PBEsol gives SbGaPAs (space group No. 160) a V/N of 26.6 Å³ per atom.

PBEsol gives YSeF (space group P63mc) (on the lattice of BiSeF) a total (electronic + ionic) dielectric constant of 17.1.

HSE06+D3(BJ) predicts that aluminum telluride (AlTe) (space group No. 166) (started as C2/m) has a calculated smallest direct gap of 2.254 eV.

PBEsol predicts that alpha-rhombohedral B (-1.5% uniaxial strain along [11-20]) has an E_strain of 2.397 meV atom⁻¹ and a σ (uniaxial, tension positive) of -7.165 GPa.

SevenNet-0 (machine-learned potential) gives yttrium zinc nitride (YZn₃N₃) (space group No. 194) (remark: without LO-TO splitting) a highest Γ-point phonon frequency of 470 cm-1.

PET-OMat-S (machine-learned potential) gives InNiSn (space group P42/mmc) a formation enthalpy of -0.02 eV atom⁻¹.

PBEsol predicts that InGaAl₂P₂Sb₂ (space group No. 3) has a formation enthalpy of -0.20 eV atom⁻¹.

r²SCAN gives ordered CaSe₀.₂₅Te₀.₇₅ (space group No. 65) (-3% uniaxial strain along [010]) a lowest zone-center optical phonon frequency (negative if imaginary) of 61.46 cm-1, a direction-averaged optical dielectric constant of 5.789 and a polarization-averaged long-wavelength refractive index of 2.406.

PET-MAD-S 1.6 (machine-learned potential) predicts that zirconium carbide (Zr₃C₂) (space group No. 164) has a C44 of 46.78 GPa, a Voigt-Reuss-Hill Poisson ratio ν_VRH of 0.241, a longitudinal sound speed in the polycrystalline material of 5.931 km/s, a vt (polycrystal) of 3.463 km/s and a Debye temperature from elastic wave velocities of 453.8 K.

PBEsol predicts that RbAsS₂ (space group No. 9) (+1% biaxial strain in the (010) plane) has a lowest zone-center optical phonon frequency (negative if imaginary) of 29.32 cm-1, a direction-averaged optical dielectric constant of 4.320 and a polarization-averaged long-wavelength refractive index of 2.079.

HSE06 gives potassium cesium phosphide (KCs₂P) (space group No. 225) a formation enthalpy of -0.05 eV atom⁻¹.

PBEsol gives aluminum nitride (AlN) (space group No. 160) (+0.8% uniaxial strain along [0001]) an E_strain of 0.769 meV atom⁻¹ and a σ (uniaxial, tension positive) of 3.063 GPa.

HSE06 predicts that InGeSbTe3 (space group P3m1) (on the lattice of InGeGaTe3) has a calculated band-gap energy of 0.00 eV.

r²SCAN gives HfZr3N4 (space group Pmmm) a density of states N(E) averaged over approximately EF ± 0.2 eV of 0.310 states/eV per atom, a Hill shear modulus of 163.5 GPa, a Young's modulus (Voigt–Reuss–Hill average) of 407.8 GPa, a Voigt-Reuss-Hill Poisson ratio ν_VRH of 0.247, a longitudinal sound speed in the polycrystalline material of 7.420 km/s and a vt (polycrystal) of 4.300 km/s.

AM05 predicts that In2AlN3 (space group P3m1) (-1% uniaxial strain along [0001]) has an E_strain of 1.200 meV atom⁻¹ and a σ (uniaxial, tension positive) of -2.662 GPa.

MACE-MPA-0 (machine-learned potential) gives ordered Zr₄Al₀.₅In₀.₅ (space group No. 83) a vt (polycrystal) of 2.326 km/s and a Debye temperature from elastic wave velocities of 277.6 K.

MS1 gives Rb₄H₄TeS₃ (space group No. 8) (remark: doubtful: it includes the strain energy of another functional's geometry) a formation enthalpy of -0.66 eV atom⁻¹.

HSE06+D3 predicts that gamma-GaSe (space group No. 160) (+1.5% shear strain between [11-20] and [1-100]) has a lowest zone-center optical phonon frequency (negative if imaginary) of 57.50 cm-1.

r²SCAN gives thorium thallium indium fluoride (ThTlInF₆) (space group No. 174) a V/N of 17.4 Å³ per atom.

HSE06 gives CuAgMnSiTe₄ (space group No. 82) a calculated band-gap energy of 1.31 eV.

r²SCAN gives InBSb2 (space group P-4m2) (-1% uniaxial strain along [100]) a V/N of 25.7 Å³ per atom.

r²SCAN+rVV10 gives intermetallic TiNbPtAl₅ (space group No. 25) a calculated band-gap energy of 0.00 eV.

PBEsol predicts that potassium calcium titanium sulfide (K₂CaTiS₄) (space group No. 10) has a V/N of 22.8 Å³ per atom.

LDA predicts that titanium sulfide (Ti₂S) (space group No. 164) has a V/N of 15.2 Å³ per atom. In the lab, Ti2S (Pnnm) shows a volume of 14.72 Å³/atom (diffraction).